{"formula": "Hf1 S12 Se4 Ta1 W6", "sg": "Imm2, orthorhombic", "xc": "r2SCAN meta-GGA", "electronic DOS in a window of about ±0.4 eV centered on the Fermi energy [states/eV per atom]": 0.163}
{"formula": "L21 NbCo2Al", "xc": "PBEsol+SOC", "calculated electronic band gap [eV]": 0.0}
{"formula": "Cr1 Pt6 Tl1", "sg": "P4/mmm, tetragonal", "xc": "OFR2", "formation enthalpy [eV/atom]": -0.2}
{"formula": "Ce2Zn17", "sg": "R-3m", "lab value": "volume 16.68 Å³/atom (diffraction)", "xc": "MACE-MPA-0 (machine-learned potential)", "volume [Å³ per atom]": 16}
{"formula": "Al3 Pu1", "sg": "Pm-3m, cubic", "xc": "DFT (PBEsol)", "volume [Å³ per atom]": 19}
{"formula": "antimony oxybromide (SbOBr)", "sg": "P4/nmm, tetragonal", "xc": "HSE06+D3", "electron effective mass [m0]": 0.35}
{"formula": "Fe1 Ir1 Sc2", "sg": "P4/mmm, tetragonal", "xc": "MN15-L", "electronic DOS in a window of about ±0.2 eV centered on the Fermi energy [states/eV per atom]": 0.860, "avg. Fermi velocity vF [10⁵ m/s]": 3.029, "spin polarisation of the electronic states near the Fermi level [%]": -67.20, "highest spin moment of any atom [μ_B]": 2.723}
{"formula": "tin diselenide (SnSe2)", "sg": "P63/mmc, hexagonal", "lab value": "SnSe2 (P-3m1): volume 25.73 Å³/atom (diffraction)", "xc": "rVV10", "volume [Å³ per atom]": 26}
{"formula": "As1 C2 Se1 Sn4", "sg": "P-6m2, hexagonal", "xc": "MACE-MPA-0 (machine-learned potential)", "VRH shear modulus G [GPa]": 30.17, "VRH Young's modulus [GPa]": 81.82, "elastic modulus C11 [GPa]": 129.0, "elastic modulus C12 [GPa]": 81.23, "elastic modulus C13 [GPa]": 70.62, "elastic modulus C33 [GPa]": 148.9}
{"formula": "Ir3 Mo1 Sc4", "sg": "I4/mmm, tetragonal", "xc": "MS1", "remark": "doubtful", "magnetization M [μB per atom]": 0.2}
{"formula": "TaNb2CrN4", "sg": "R3m", "xc": "r2SCAN meta-GGA", "magnetization M [μB per atom]": 0.3}
{"formula": "TaNi6As", "sg": "P4/mmm", "xc": "MACE-MPA-0 (machine-learned potential)", "elastic modulus C44 [GPa]": 71.08, "Voigt-Reuss-Hill Poisson ratio ν_VRH": 0.338, "longitudinal sound velocity vl (polycrystalline) [km s⁻¹]": 5.131, "transverse elastic wave velocity in the polycrystal [km s⁻¹]": 2.541, "Debye temperature ΘD from the average sound velocity [K]": 369.7}
{"formula": "Br1 F6 Na1", "sg": "R-3m, rhombohedral", "xc": "DFT (PBEsol)", "hole effective mass (harmonic mean over directions) [m0]": 4.056}
{"formula": "RhPd2Pt2", "sg": "C2/m", "xc": "MACE-MPA-0 (machine-learned potential)", "bulk modulus B [GPa]": 210}
{"formula": "Pt2 Se5 Te1 V1", "sg": "Cm, monoclinic", "xc": "DFT (PBEsol)", "volume [Å³ per atom]": 21}
{"formula": "Al1 Br1 S1", "sg": "C2/m, monoclinic", "xc": "HSE06+D3", "calculated electronic band gap [eV]": 4.4}
{"formula": "BaGe7P12", "sg": "R-3", "case": "-2% biaxial strain in the (0001) plane", "lab value": "unstrained BaGe7P12 (R-3): band gap 1.6 eV (powder, diffuse reflectance)", "xc": "HSE06 hybrid DFT", "calculated electronic band gap [eV]": 1.7}
{"formula": "Ca1 Sn2 Te3", "sg": "P-3m1, trigonal", "xc": "PET-OMat-S (machine-learned potential)", "bulk modulus B [GPa]": 39}
{"formula": "Sc3Pd4Zn2", "sg": "C2/m", "xc": "r2SCAN+rVV10", "formation enthalpy [eV/atom]": -0.8}
{"formula": "beta-krypton difluoride", "xc": "HSE06+D3", "remark": "doubtful", "electron effective mass [m0]": 1.35}
{"formula": "Hg2 Mg3 Se5", "sg": "R3m, rhombohedral", "xc": "SevenNet-l3i5 (machine-learned potential)", "VRH shear modulus G [GPa]": 15.59, "VRH Young's modulus [GPa]": 41.73, "elastic modulus C11 [GPa]": 68.98, "elastic modulus C12 [GPa]": 33.47, "elastic modulus C13 [GPa]": 28.13, "elastic modulus C33 [GPa]": 70.82}
{"formula": "Cu3 Ni2 Pd4 Sn3", "sg": "P3m1, trigonal", "xc": "revTPSS", "electronic DOS in a window of about ±0.4 eV centered on the Fermi energy [states/eV per atom]": 0.486}
{"formula": "KNa2P", "sg": "Pmmn", "xc": "r2SCAN meta-GGA", "calculated electronic band gap [eV]": 0.7}
{"formula": "CdTiVO4", "sg": "Cm", "xc": "WC", "electronic DOS in a window of about ±0.2 eV centered on the Fermi energy [states/eV per atom]": 0.359, "spin polarisation of the electronic states near the Fermi level [%]": 41.98, "highest spin moment of any atom [μ_B]": 2.097}
{"formula": "Co2 Ni1 Ti1", "sg": "P4/mmm, tetragonal", "xc": "AM05", "magnetization M [μB per atom]": 0.4}
{"formula": "BaS", "sg": "P63/mmc", "xc": "DFT (PBEsol)", "VRH shear modulus G [GPa]": 23.06, "VRH Young's modulus [GPa]": 59.07, "elastic modulus C11 [GPa]": 67.22, "elastic modulus C12 [GPa]": 34.18, "elastic modulus C13 [GPa]": 25.84}
{"formula": "Cr1 P1 Ru1", "sg": "Pnma, orthorhombic", "case": "under biaxial strain of +1.6% in the (001) plane", "xc": "HSE06 hybrid DFT", "calculated electronic band gap [eV]": 0.3}
{"formula": "Ag1 Na1 S1", "sg": "Cmme, orthorhombic", "xc": "DFT-LDA", "remark": "doubtful: it includes the strain energy of another functional's geometry", "formation enthalpy [eV/atom]": -0.6}
{"formula": "C3 Ge4 Si1", "sg": "I-42m, tetragonal", "case": "under biaxial strain of +4.5% in the (100) plane", "xc": "HSEsol", "calculated electronic band gap [eV]": 0.8}
{"formula": "Na1 Pb1 Sb1", "sg": "P63mc, hexagonal", "xc": "r2SCAN meta-GGA", "volume [Å³ per atom]": 32}
{"formula": "Ba1 Rh1 Si1", "sg": "P213, cubic", "case": "under biaxial strain of -3% in the (110) plane", "xc": "r2SCAN meta-GGA", "crystal density [g cm⁻³]": 6.212, "nearest-neighbor distance averaged over all atoms [Å]": 2.558, "shortest Si–neighbor distance in the first coordination shell [Å]": 2.339, "largest Si–ligand distance in the first coordination shell [Å]": 2.389, "lattice strain perpendicular to the (110) planes [%]": 4.126}
{"formula": "Fe3 Pt4 Si1", "sg": "I4/mmm, tetragonal", "xc": "PET-OMat-S (machine-learned potential)", "VRH shear modulus G [GPa]": 64.37, "VRH Young's modulus [GPa]": 171.6, "elastic modulus C11 [GPa]": 222.3, "elastic modulus C12 [GPa]": 167.4, "elastic modulus C13 [GPa]": 125.9, "elastic modulus C33 [GPa]": 256.1}